Computed values

LAK gives ScSb2O4Cl in P4/mmm a calculated smallest direct gap of 2.206 eV.
HSE06 hybrid DFT predicts that KTlZn2P2 in P-3m1 has a calculated smallest direct gap of 1.839 eV.
GW (G0W0 from r2SCAN) predicts that As4Te5 in P21/m has a calculated smallest direct gap of 1.613 eV.
MN12-SX predicts that GaS in R-3m (-1% biaxial strain in the (10-10) plane) has a calculated smallest direct gap of 2.698 eV. Experimentally, GaS (3-layer polytype, R-3m) has a band gap of 2.55 eV (film, room-temperature photoluminescence).
HSE06 hybrid DFT gives Pb2SiTeSe3 in P2_1/m a calculated smallest direct gap of 1.632 eV.
HSE06 hybrid DFT predicts that Li2HgSnS2Te2 in C2 (+5.4% shear strain between [010] and [001]) has a calculated smallest direct gap of 1.857 eV, an energy difference ΔE with respect to the unstrained lattice of 5.091 meV per atom and a τ_shear of 1.126 GPa.
HSE06 hybrid DFT predicts that Mg3Zn3Se5Te in P3m1 has a calculated smallest direct gap of 1.773 eV and a harmonic mean of the directional hole effective masses of 0.358 m0.
B3PW91 gives MgTe in F-43m a calculated smallest direct gap of 3.655 eV. As measured, it has a band gap of 3.5 eV (quoted in the Experimental column of Table 1).
M11 predicts that BaLaAlS4 in P2_1/m has a calculated smallest direct gap of 7.647 eV.
HSE06 hybrid DFT gives Hf2SnSiO8 in P2/m a calculated smallest direct gap of 4.044 eV.
revTPSS predicts that SnZrGe2O8 in P-42m has a calculated smallest direct gap of 1.409 eV.
r2SCAN+rVV10 predicts that C6H5N3OS in P2_1 (at 4 GPa) has a calculated smallest direct gap of 2.684 eV.
HSE12s predicts that Ca2LaNaSe4 in Cmmm (on the lattice of Ca2LaAgSe4) has a calculated smallest direct gap of 2.796 eV.
HSE06 hybrid DFT gives La2Zr2SiO9 in C2/m a calculated smallest direct gap of 5.458 eV.
PBE0 gives Cs4Ca4AsPSb2 in Aem2 (at 4.5 GPa) a calculated smallest direct gap of 3.071 eV.
HSE06 hybrid DFT predicts that NaLiRaSnTe4 in I-4 has a calculated smallest direct gap of 1.710 eV and a median optical transition energy E_med of 5.225 eV.
B3PW91 predicts that C4H9N5 in C2/c (-1% biaxial strain in the (001) plane) has a calculated smallest direct gap of 7.289 eV.
HSE06 hybrid DFT gives ZnGeS3 in R-3 a calculated smallest direct gap of 2.111 eV and a harmonic mean of the directional hole effective masses of 0.465 m0.
DFT (PBEsol) gives CsRbZnH4 in Cmcm a calculated smallest direct gap of 1.801 eV.
GW (G0W0 from HSE06) predicts that Sn2SSe3 in Cm has a calculated smallest direct gap of 3.214 eV.
GW (G0W0 from r2SCAN) predicts that Zn5Se4Te in R3m has a calculated smallest direct gap of 1.742 eV.
DFT (PBEsol) predicts that Mg2SiS4 in P-3m1 (+1% uniaxial strain along [11-20]) has a calculated smallest direct gap of 2.199 eV.
HSE06 hybrid DFT predicts that Li12As2BiP in Imm2 (-2.4% uniaxial strain along [010]) has a calculated smallest direct gap of 1.901 eV.
DFT-LDA predicts that Cs2HfBr5I in I4mm (+1% biaxial strain in the (110) plane) has a calculated smallest direct gap of 2.715 eV.
rMS-RPBEl predicts that PbBi2O6 in P-31m has a calculated smallest direct gap of 1.305 eV.
GW (G0W0 from r2SCAN) predicts that Na2SeS in P6_3mc (-0.8% biaxial strain in the (10-10) plane) has a calculated smallest direct gap of 2.753 eV.
HSE06 hybrid DFT gives AlInTa2O8 in Cm a calculated smallest direct gap of 6.036 eV.
DFT (PBEsol) gives Mg5S4Te in I-4 a calculated smallest direct gap of 2.808 eV.
DD-PBE0 predicts that BaNiO3 in P6_3mc (-1% biaxial strain in the (10-10) plane) has a calculated smallest direct gap of 2.873 eV.
DD-r2SCANH gives BeGa2SiN4 in I-42m a calculated smallest direct gap of 5.455 eV.
evGW0@r2SCAN gives In6GaAs7 in R3 (on the lattice of In6GaP7) a calculated smallest direct gap of 1.131 eV.
PBE0 predicts that La2O3 in Pnma (-0.5% biaxial strain in the (100) plane) has a calculated smallest direct gap of 4.799 eV. In the lab, La2O3 (C-form, Ia-3) shows an optical gap of 5.6 eV (film, onset of strong absorption, UV absorption edge).